HSE06 gives tetragonal GaMg2AuO4 (I-42m) a density of 6.176 g/cm³, a mean distance to the nearest neighbour of 1.946 Å, a lattice constant a of 4.815 Å, a lattice constant c of 8.796 Å and a mean distance from the Au site to its 4 nearest neighbours of 2.326 Å. PBEsol predicts that cubic AlAuZr (F-43m) has a calculated band gap of 0.45 eV. SCAN+rVV10 predicts that SnGe3Te4 (Pm-3m) has a volume of 27.4 Å³ per atom. r2SCAN predicts that trigonal SnScRbBr6 (P312) has a formation energy of -1.73 eV per atom. PET-MAD-S 1.6 (machine-learned potential) predicts that RaAuSeF (P4/nmm) has a lowest optical phonon at the zone centre (negative if imaginary) of -54.00 cm⁻¹. LDA (VWN) predicts that monoclinic AuNb4 (C2/m) has a density of states within about 0.2 eV of the Fermi level of 0.925 states/eV per atom. PBEsol gives orthorhombic ZnSr2O3 (Pnma) a calculated smallest direct gap of 2.690 eV. MACE-MPA-0 (machine-learned potential) predicts that coesite (SiO2) has a volume of 11.9 Å³ per atom. Measurements on SiO2 (C2/c) find a volume of 11.39 Å³/atom (diffraction). HISS gives tetragonal NiPdIn2 (P4/mmm) a calculated band gap of 0.00 eV. PBEsol gives tetragonal Sn2Ag2Sr (I4/mmm) a density of states within about 0.2 eV of the Fermi level of 0.329 states/eV per atom, a Drude plasma energy (mean over directions) of 5.467 eV, a Drude plasma energy (in the basal plane) of 4.856 eV, a Drude plasma energy (along c) of 6.519 eV, a resistivity times mean free path, ρλ (mean over directions) of 15.92 10⁻¹⁶ Ω m² and a resistivity times mean free path, ρλ (in the basal plane) of 19.21 10⁻¹⁶ Ω m². rMS-RPBEl predicts that orthorhombic GaAlIn2NSb3 (Pmm2) has a calculated band gap of 0.00 eV. rev-vdW-DF2 gives tetragonal SnGeO2 (P4/nmm) (ε_[100] = +2%, uniaxial) a volume of 17.0 Å³ per atom.